Computed values

Compound	Space group	System	Functional	Remark	Result	experiment
monoclinic ZrTi3Si4	Pm	-1% biaxial strain parallel to (001)	GGA-PBE	-	longest Si–neighbour distance in the first coordination sphere 2.874 Å; (001) out-of-plane strain 0.887 %	-
hexagonal CaY6Ag	P-6m2	-	r²SCAN	-	volume 31 A^3/atom	-
PbHgSe2	-	2D slab, biaxially strained in plane by -1.5%	GGA-PBEsol	-	lowest q = 0 optical phonon frequency ν_opt (minus sign if imaginary) 13.01 cm-1	-
triclinic Li2BiAsF12	P-1	-	GGA-PBE	-	CBM effective mass 2.01 m₀	-
InW3	Fm-3m	-	GGA-PBEsol	-	volume 17 A^3/atom	-
orthorhombic PbBiFeTiO6	Imm2	+3% biaxial strain parallel to (001)	r²SCAN	-	unit-cell parameter a 5.548 Å; cell length b 5.559 Å; lattice parameter c 8.650 Å; D_calc 7.668 g/cc; mean nearest-neighbour (NN) spacing 1.997 Å; smallest first-neighbour distance of bismuth 2.285 Å	-
MnSnSe3	R3	-	HSE	-	highest spin magnetic moment among all atomic sites 4.388 Bohr magnetons	-
PdS	Fm-3m	-	GGA-PBE	-	volume 16 A^3/atom	PdS (P42/m): volume 17.07 Å³/atom (diffraction)
Sc2Ge2Se5	-	2D slab	HSE	-	computed smallest direct gap 1.222 eV	-
orthorhombic HfZrO4	Pmn21	under 20 GPa	GGA-PBE	-	directional harmonic mean hole mass ⟨1/mh*⟩⁻¹ 2.417 m₀	-
monoclinic TiSi2O6	C2	+2% biaxial strain parallel to (100)	GGA-PBEsol	-	volume 15 A^3/atom	-
trigonal Bi2InGaO6	P-3m1	-	DFT-LDA	-	D_calc 8.087 g/cc; mean nearest-neighbour (NN) spacing 2.197 Å; unit-cell parameter a 3.568 Å; lattice parameter c 13.01 Å; average distance from the Bi site to its 5 nearest neighbors 2.238 Å	-
half-Heusler NiMnSb	F-43m	at 15 GPa	GGA-PBE	-	volume 16 A^3/atom	NiMnSb (F-43m) at ambient pressure: volume 17.29 Å³/atom (diffraction)
tetragonal Cd2ZnTe3	I-4m2	-	r²SCAN	-	volume 33 A^3/atom	-
cubic SrRh2	Fd-3m	-	DFT-LDA	-	lowest q = 0 optical phonon frequency ν_opt (minus sign if imaginary) 98.43 cm-1	-
monoclinic SnPtS4	P2/m	-1% biaxial strain parallel to (100)	PBE+D3(BJ)	-	E(ε) − E(0) 2.220 meV/atom; mean in-plane normal stress in the tension-positive convention -1.779 GPa	-
hexagonal TaMoSe4	P-6m2	-	LDA+SOC	-	DOS within ~0.2 eV of EF 0.402 states/eV per atom	-
TeO3	R-3c	-3% biaxial strain in the (0001) plane	SevenNet-0 (machine-learned potential)	-	volume 12 A^3/atom	unstrained TeO3 (R-3c): volume 11.27 Å³/atom (diffraction)
orthorhombic NaLi3H4	Pmmm	-	GW (G₀W₀@PBE)	-	computed smallest direct gap 5.496 eV	-
MnSi2	I4/mcm	-	SevenNet-l3i5 (machine-learned potential)	-	VRH shear modulus G 66.82 GPa; polycrystalline Young's modulus (Hill) 175.9 GPa; elastic stiffness coefficient c11 243.6 GPa; elastic stiffness coefficient c12 133.6 GPa; elastic stiffness coefficient c13 110.2 GPa; elastic stiffness coefficient c33 244.4 GPa	-
SnZrO3	Pm-3m	at 5 GPa	r²SCAN	-	volume 14 A^3/atom	-
tetragonal Ga4NPAs2	P-42m	Imm2 atomic arrangement with 100% mixed pairs	PET-OMat-S (machine-learned potential)	-	enthalpy of formation -0.2 eV/atom	-
orthorhombic ScGe	Cmcm	-	GGA-PBE	-	enthalpy of formation -0.8 eV/atom	-
orthorhombic Ge3SiO8	Cmmm	-	HSE06@PBE	-	computed smallest direct gap 4.284 eV	-
trigonal Cu2SbI	P3m1	-	PBE+D3(BJ)	-	enthalpy of formation 0.0 eV/atom	-
rutile SnO2	-	uniaxial [001] strain of +1.5%	revPBE	without LO-TO splitting	ω_max(Γ) 674 cm-1	unstrained SnO2 (rutile, P42/mnm): highest zone-centre phonon 782 cm⁻¹ (single crystal, B2g)
monoclinic Cs4Ni2O5	C2/c	-	PBE+U	-	computed k-mesh bandgap (can be wider than the actual bandgap, values under 0.1 eV given as 0) 1.73 eV	-
Sn2SSe	R-3m	-	GGA-PBEsol	-	bulk modulus B0 58 GPa	-
monoclinic Mg4CuGaO6	P2/m	-	GGA-PBEsol	-	CBM effective mass 0.58 m₀	-
rutile GeO2	P42/mnm	uniaxial [100] strain of +0.8%	GW (G₀W₀@PBE)	-	computed band-gap energy 3.0 eV	unstrained GeO2 (rutile, P42/mnm): band gap 4.68 eV
trigonal ZrSnS4	P-3m1	-	PBE+D3(BJ)	-	computed smallest direct gap 1.521 eV	-
trigonal Cr3PtSeTe3	P3m1	-	SevenNet-0 (machine-learned potential)	-	lowest q = 0 optical phonon frequency ν_opt (minus sign if imaginary) -43.66 cm-1	-